Lattice constant a: calculated and measured

CeCuOS (P4/nmm): calculated: PBEsol 3.838 Å | measured: 3.923 Å (diffraction)
CeC2 (I4/mmm): calculated: PBEsol 3.706 Å | measured: 3.88 Å (CaC2 type)
pyrochlore Ca2Ta2O7: calculated: HSE06 10.44 Å; PBE 10.53 Å; r2SCAN 10.43 Å | measured: 10.42 Å (pyrochlore); 10.37 Å (diffraction)
CsCl-type CaHg: calculated: PBEsol 3.721 Å; PBE 3.801 Å; r2SCAN 3.759 Å | measured: 3.759 Å (CsCl type); 3.758 Å (CsCl type); 3.75 Å (cubic)